Computed values

linear response in PBEsol gives Li4Sr3Sb4 (Immm) a dimensionless e-ph coupling constant of 0.19.

PBE predicts that ε1-Cu3Ge (Pmmn) has a net spin moment of 0.00 μB/atom.

r2SCAN+rVV10 gives Sr2H2IBr (P4/nmm, #129) a mean refractive index change per unit pressure of 28.15 10⁻³ per GPa, a largest stress-optical coefficient of 12.72 per TPa, a max. AOFM for longitudinal acoustic waves of 52.2 10⁻¹⁵ s³/kg and a largest Brillouin scattering figure of merit n⁷p²/ρv of 345.2 10⁻⁹ m² s/kg.

vdW-DF3-opt2 predicts that OsAsP (Pmn21) has a net spin moment of 0.00 μB/atom.

the Bethe-Salpeter equation (on r2SCAN's bands) predicts that CsAs4O6Cl (P6/mmm, #191) has a total oscillator strength per unit volume of the lowest-energy bright exciton of 5.88 per nm³, an E(S1) − E(T1) of 656.8 meV, a first bright exciton's oscillator strength in its most strongly absorbed polarisation of 8.8 per nm³, a Bethe-Salpeter binding energy Eb of the first singlet exciton of 0.828 eV, an energy separation from S1 to the first bright excitonic state of 0.000 meV and an offset above S1 of the lowest singlet exciton that is not optically dark of 0.000 meV.

r2SCAN gives Cu2CsICl2 (P21/m, #11) a high-frequency dielectric constant of 3.62.

LDA predicts that Cd2La2SrH2 (I4/mmm, #139) has a net spin moment of 0.00 μB/atom.

r2SCAN, for the best-conducting or the mean polarisation gives MgPdSn (Pnma) (remark: above a zero of ε1 at 2.63 eV that is too damped to count) an energy of the lowest-lying plasmon mode for the most conducting or the mean polarization of 12.96 eV.

PBEsol gives RhYH3 (Cmcm, #63) a room-temperature resistivity of 18.2 uOhm cm.

isotropic Eliashberg theory in PBEsol predicts that WNb5 (P-3m1, #164) has a superconducting Tc within the isotropic approximation to Eliashberg theory of 7.3 K.

PBEsol gives Mg2SrRaSe4 (Cm, #8) a net spin moment of 0.00 μB/atom.

r2SCAN gives LuLi3As2 (P-3m1, #164) an average volume per atom of 16.8 Å^3/atom.

PBEsol gives Zr3P2Te (P63/mmc, #194) a formation energy of -1.30 eV atom⁻¹.

r2SCAN, from the optical spectrum predicts that Bi2BaLi2 (P4/nmm, #129) (wavelength: 633, thickness: 10) has a Drude plasma frequency of 4.35 eV.

r2SCAN predicts that CsCl-type CuPd has a room-temperature resistivity of 3.7 uOhm cm. In the lab, CuPd (Pm-3m) shows a resistivity of 5.48 μΩ cm (polycrystal, 295 K, resistometry).

r2SCAN, of the electrons alone, at long wavelengths gives TiPbF6 (R-3m, #166) a refractive index of 1.760 and a linear birefringence of 0.054.

r2SCAN gives Mg3Ag (Fm-3m) a spectral width of the hyperbolic region of 0.00 eV, a chroma in the L*a*b* color space of 1, a lightness in CIE L*a*b* colour space of 93, a colour coordinate a* of 1, a b* value of 0.00 and a smallest principal plasma frequency ħω_p of 7.15 eV.

Boltzmann equation in PET-MAD (on a structure that the potential relaxed and DFT didn't) predicts that CaSnO3 (calcium stannate) (Cmcm, #63) (temperature: 300) has a cutoff MFP giving half of the total lattice thermal conductivity at room temperature by the BTE with a machine-learned force field of 23.9 nm.

r2SCAN+rVV10 predicts that CaNaI3 (Pnma, #62) has a net spin moment of 0.00 μB/atom.

r2SCAN, for one domain at 0 K gives MoBiLuO6 (Pca21, #29) an unsigned longitudinal piezoelectric modulus d in the c direction of 9.4 pC/N.

a calculation of effective masses (r2SCAN on HSE06+D3's structure, without spin-orbit coupling) predicts that Hf2N2IBr (Pmm2) has a hole effective mass in the heaviest direction of 6.19 m₀, a splitting between the top two valence bands at the VBM of 0.22 eV, a minimum CB to CB+1 separation ΔE_min around the CBM of 1.19 eV and a smallest energy separation to the next band among states near the valence band maximum of 0.17 eV.

optB86b-vdW gives PbGeBr2Cl2 (Pm, #6) a theoretical smallest direct gap of 2.49 eV.

PBEsol predicts that AlB2-type tantalum diboride (P6/mmm, #191) has a calculated density of 12.42 g/cm³ and an electronic density of states at the Fermi level N(EF) of 0.32 per eV per atom. In the lab, TaB2 (P6/mmm) shows a density of 12.6 g/cm³ (AlB2 type, X-ray).

r2SCAN gives Li5P (R3m, #160) a formation energy of -0.45 eV atom⁻¹.